Simulation summary

- scandium indium nitride (Sc₅InN₆) (P2/m, #10), +2% uniaxial deformation along [010], cell otherwise fixed: GGA-PBE calculated smallest direct gap 0.524 eV
- theta-Al2O3 (C2/m), at 2.5 GPa: HSE06@PBE calculated smallest direct gap 6.804 eV; vs measured: Al2O3 (corundum (alpha), R-3c) at ambient pressure: optical gap = 8.8 eV (300 K, optical spectroscopy)
- Ga₃Al₃AsP₅ (P1, #1), applied [100]–[001] shear of +3%: RPBE calculated smallest direct gap 1.532 eV
- cesium thallium vanadium oxide (Cs₂TlVO₄) (P2₁/m, #11): PBE+U formation energy per atom -2.10 eV/atom
- hafnium titanium silicide (HfTi₃Si₄) (Pm, #6), under uniaxial strain of +2.4% in the [001] direction: GGA-PBEsol V/N 15.3 Å³ per atom
- La2PbS4 (I-42d), -1.6% biaxial strain in the (110) plane: GGA-PBEsol V/N 22.9 Å³ per atom
- indium aluminum arsenide (InAl₂As₃) (I4̄m2, #119): GGA-PBEsol V/N 24.6 Å³ per atom
- sodium indium telluride (NaInTe₂) (I4/mcm, #140): GGA-PBE calculated smallest direct gap 0.740 eV
- titanium gallium nitride (TiGa₃N₄) (Pm3̄m, #221): GGA-PBE Poisson's ratio (Hill) 0.281, polycrystalline P-wave velocity 7.255 km s⁻¹, shear sound speed (polycrystalline) 4.007 km s⁻¹, Θ_D (elastic) 617.8 K
- SrHF (F-43m): DFT-LDA min. optical phonon freq. at Γ (imag. as negative) 235.9 cm⁻¹, relative permittivity ε_r (electronic contribution, averaged over directions) 2.887, orientationally averaged refractive index in the long-wavelength limit 1.699, Δn (n_e − n_o) 0.000
- 2H-WSe2 (P63/mmc): rVV10 G_VRH 33.43 GPa, E_VRH 82.40 GPa, second-order elastic constant C11 173.9 GPa, second-order elastic constant C12 37.65 GPa, second-order elastic constant C13 14.28 GPa; vs measured: WSe2 (P63/mmc): Young's modulus = 258.6 GPa (monolayer)
- Sr10Ge3Si3 (F222), +1.5% biaxial strain in the (100) plane: GGA-PBEsol V/N 32.1 Å³ per atom